Crystal	Symmetry	Case	Theory	Remark	Result	expt.
InGa3Te2Se2	#156	-	PBE+D3(BJ)	-	Hill shear modulus 16.67 GPa; polycrystalline Young's modulus (Hill) 41.70 GPa; elastic constant C11 70.45 GPa; elastic constant C12 20.29 GPa; elastic constant C13 13.61 GPa; elastic constant C33 33.47 GPa	-
Pb5STe4	#139	-	GFN1-xTB (tight binding)	-	Hill shear modulus 43.30 GPa; polycrystalline Young's modulus (Hill) 112.4 GPa; elastic constant C11 140.3 GPa; elastic constant C12 118.6 GPa; elastic constant C13 3.75 GPa; elastic constant C33 306.8 GPa	-
InGaBP3	#8	-	MACE-MPA-0 (machine-learned potential)	-	Hill shear modulus 29.43 GPa; polycrystalline Young's modulus (Hill) 78.25 GPa	-
HfV3Si8	#38	-	PET-OMAD-S (machine-learned potential)	-	Hill shear modulus 86.63 GPa; polycrystalline Young's modulus (Hill) 218.1 GPa; Voigt-Reuss-Hill Poisson ratio ν_VRH 0.259; aggregate compressional wave velocity V_P 6.842 km s⁻¹; transverse elastic wave velocity in the polycrystal 3.901 km s⁻¹; θ_D from the mean sound velocity 541.9 K	-
cesium bismuthide (Cs3Bi)	#225	-	r2SCAN	-	Hill shear modulus 4.78 GPa; polycrystalline Young's modulus (Hill) 12.42 GPa; elastic constant C11 12.37 GPa; elastic constant C12 9.38 GPa; elastic constant C44 9.85 GPa	-
Ge4C	I-4m2	-	PET-OMat-S (machine-learned potential)	-	Hill shear modulus 54.37 GPa; polycrystalline Young's modulus (Hill) 134.2 GPa; elastic constant C11 157.7 GPa; elastic constant C12 40.99 GPa; elastic constant C13 56.21 GPa; elastic constant C33 133.5 GPa	-
zinc-blende SnGe	-	-	PBE	-	Hill shear modulus 28.90 GPa; polycrystalline Young's modulus (Hill) 71.51 GPa; elastic constant C11 73.14 GPa; elastic constant C12 31.52 GPa; elastic constant C44 36.00 GPa	-
CoFePt2Ni4	Pmmm	-	PET-OMat-S (machine-learned potential)	-	Hill shear modulus 94.84 GPa; polycrystalline Young's modulus (Hill) 237.9 GPa; Voigt-Reuss-Hill Poisson ratio ν_VRH 0.255; aggregate compressional wave velocity V_P 4.799 km s⁻¹; transverse elastic wave velocity in the polycrystal 2.754 km s⁻¹; θ_D from the mean sound velocity 394.8 K	-
strontium stannate (SrSnO3)	#221	on the lattice of BaSnO3	PET-OMAD-S (machine-learned potential)	-	Hill shear modulus 81.00 GPa; polycrystalline Young's modulus (Hill) 198.3 GPa; elastic constant C11 241.1 GPa; elastic constant C12 59.38 GPa; elastic constant C44 75.01 GPa; Voigt-Reuss-Hill Poisson ratio ν_VRH 0.224	-
anatase hafnium oxide	-	-	SevenNet-0 (machine-learned potential)	-	Hill shear modulus 48.05 GPa; polycrystalline Young's modulus (Hill) 132.0 GPa; energy relative to the Pca21 phase -16.59 meV per atom; Voigt-Reuss-Hill Poisson ratio ν_VRH 0.374; aggregate compressional wave velocity V_P 5.397 km s⁻¹; transverse elastic wave velocity in the polycrystal 2.423 km s⁻¹	HfO2 (P21/c): shear modulus = 109.2 GPa (powder, sonic resonance at room temperature); HfO2 (monoclinic, P21/c): Young's modulus = 240 GPa (298 K); HfO2 (phase not stated): Poisson's ratio = 0.2
Ag3Cu3Sn2	#25	-	MACE-MPA-0 (machine-learned potential)	-	Hill shear modulus 20.84 GPa; polycrystalline Young's modulus (Hill) 57.40 GPa	-
Ti2N2O	#36	-	MACE-MPA-0 (machine-learned potential)	-	Hill shear modulus 25.72 GPa; polycrystalline Young's modulus (Hill) 68.72 GPa; Voigt-Reuss-Hill Poisson ratio ν_VRH 0.336; aggregate compressional wave velocity V_P 6.147 km s⁻¹; transverse elastic wave velocity in the polycrystal 3.057 km s⁻¹; θ_D from the mean sound velocity 398.3 K	-
MgZn4O5	#166	-	PBE	-	Hill shear modulus 67.54 GPa; polycrystalline Young's modulus (Hill) 178.0 GPa; elastic constant C11 271.0 GPa; elastic constant C12 115.3 GPa; elastic constant C13 102.1 GPa; elastic constant C33 284.5 GPa	-
AuAgSb3	C2	-	MACE-MPA-0 (machine-learned potential)	-	Hill shear modulus 12.06 GPa; polycrystalline Young's modulus (Hill) 33.90 GPa	-
In2GaP2As	I-4m2	-	LDA	-	Hill shear modulus 36.14 GPa; polycrystalline Young's modulus (Hill) 92.80 GPa; elastic constant C11 126.9 GPa; elastic constant C12 31.37 GPa; elastic constant C13 55.41 GPa	-
Ga6AlP2As5	#8	-	GFN1-xTB (tight binding)	-	Hill shear modulus 29.97 GPa; polycrystalline Young's modulus (Hill) 76.62 GPa; Voigt-Reuss-Hill Poisson ratio ν_VRH 0.279; empirically estimated Vickers hardness 4.525 GPa; aggregate compressional wave velocity V_P 4.656 km s⁻¹; transverse elastic wave velocity in the polycrystal 2.580 km s⁻¹	-
HfSiC2	P3m1	-	PBEsol	-	Hill shear modulus 34.41 GPa; polycrystalline Young's modulus (Hill) 96.88 GPa; elastic constant C11 297.1 GPa; elastic constant C12 103.0 GPa; elastic constant C13 109.2 GPa	-
CdHg4Se5	#44	-	PBEsol	-	Hill shear modulus 14.48 GPa; polycrystalline Young's modulus (Hill) 39.73 GPa; Voigt-Reuss-Hill Poisson ratio ν_VRH 0.372; aggregate compressional wave velocity V_P 3.067 km s⁻¹; transverse elastic wave velocity in the polycrystal 1.387 km s⁻¹; θ_D from the mean sound velocity 151.8 K	-
Hf3Zr4C2N5	#107	-	PET-MAD-S 1.6 (machine-learned potential)	-	Hill shear modulus 141.4 GPa; polycrystalline Young's modulus (Hill) 346.7 GPa; elastic constant C11 390.1 GPa; elastic constant C12 171.5 GPa; elastic constant C13 72.86 GPa; elastic constant C33 480.8 GPa	-
Ba2Ag2CS	#187	-	PET-OMAD-S (machine-learned potential)	-	Hill shear modulus 18.55 GPa; polycrystalline Young's modulus (Hill) 49.94 GPa; elastic constant C11 87.92 GPa; elastic constant C12 61.55 GPa; elastic constant C13 33.40 GPa; elastic constant C33 68.37 GPa	-
Y2Sc5InN8	#123	-	PET-MAD-S 1.6 (machine-learned potential)	-	Hill shear modulus 134.9 GPa; polycrystalline Young's modulus (Hill) 322.8 GPa; elastic constant C11 346.3 GPa; elastic constant C12 83.10 GPa; elastic constant C13 94.44 GPa; elastic constant C33 356.9 GPa	-
Fe2CoNi	#123	-	PET-OMat-S (machine-learned potential)	doubtful: it relaxed to a cell whose proportions differ from the given one's by over 8%	Hill shear modulus 63.06 GPa; polycrystalline Young's modulus (Hill) 168.1 GPa; elastic constant C11 240.3 GPa; elastic constant C12 90.23 GPa; elastic constant C13 161.5 GPa; elastic constant C33 224.1 GPa	-
FePtNi2	#25	-	EAM (force field)	-	Hill shear modulus 55.08 GPa; polycrystalline Young's modulus (Hill) 150.0 GPa; Voigt-Reuss-Hill Poisson ratio ν_VRH 0.362; aggregate compressional wave velocity V_P 4.409 km s⁻¹; transverse elastic wave velocity in the polycrystal 2.052 km s⁻¹; θ_D from the mean sound velocity 303.1 K	-
Cd2SeTe	#115	-	PBEsol	-	Hill shear modulus 14.52 GPa; polycrystalline Young's modulus (Hill) 39.46 GPa; elastic constant C11 71.21 GPa; elastic constant C12 28.62 GPa; elastic constant C13 40.49 GPa	-
TiCu	P3m1	-	EAM (force field)	-	Hill shear modulus 31.68 GPa; polycrystalline Young's modulus (Hill) 86.39 GPa; elastic constant C11 140.1 GPa; elastic constant C12 96.48 GPa; elastic constant C13 72.38 GPa; elastic constant C33 189.2 GPa	TiCu (amorphous): Young's modulus = 98.6 GPa (metallic glass)
sodium lanthanum titanate (NaLaTi2O6)	#123	-	PBEsol	-	Hill shear modulus 99.21 GPa; polycrystalline Young's modulus (Hill) 253.9 GPa; elastic constant C11 348.3 GPa; elastic constant C12 91.71 GPa; elastic constant C13 127.3 GPa	-
Fe2CoPd	#65	-	PET-OMat-S (machine-learned potential)	-	Hill shear modulus 50.82 GPa; polycrystalline Young's modulus (Hill) 138.6 GPa	-
BaCd2P2	#164	-	PET-OMat-S (machine-learned potential)	-	Hill shear modulus 29.96 GPa; polycrystalline Young's modulus (Hill) 74.85 GPa; elastic constant C11 95.60 GPa; elastic constant C12 28.30 GPa; elastic constant C13 29.07 GPa; elastic constant C33 84.17 GPa	-
Heusler LiNi2Sn	-	on the lattice of MnNi2Sn	PET-OMat-S (machine-learned potential)	-	Hill shear modulus 21.71 GPa; polycrystalline Young's modulus (Hill) 60.62 GPa; elastic constant C11 99.01 GPa; elastic constant C12 96.03 GPa; elastic constant C44 65.40 GPa; Voigt-Reuss-Hill Poisson ratio ν_VRH 0.396	-
palladium silicide (Pd2Si)	#225	-	SevenNet-0 (machine-learned potential)	-	Hill shear modulus 43.52 GPa; polycrystalline Young's modulus (Hill) 120.0 GPa; elastic constant C11 225.5 GPa; elastic constant C12 133.8 GPa; elastic constant C44 42.03 GPa; Voigt-Reuss-Hill Poisson ratio ν_VRH 0.378	-
SrBaZr2O6	#25	-	SevenNet-l3i5 (machine-learned potential)	-	Hill shear modulus 73.61 GPa; polycrystalline Young's modulus (Hill) 188.0 GPa; Voigt-Reuss-Hill Poisson ratio ν_VRH 0.277; aggregate compressional wave velocity V_P 6.576 km s⁻¹; transverse elastic wave velocity in the polycrystal 3.651 km s⁻¹; θ_D from the mean sound velocity 489.4 K	-
Ag2In3	#164	-	PET-OMat-S (machine-learned potential)	-	Hill shear modulus 5.77 GPa; polycrystalline Young's modulus (Hill) 16.70 GPa; elastic constant C11 59.10 GPa; elastic constant C12 51.33 GPa; elastic constant C13 42.81 GPa; elastic constant C33 85.09 GPa	-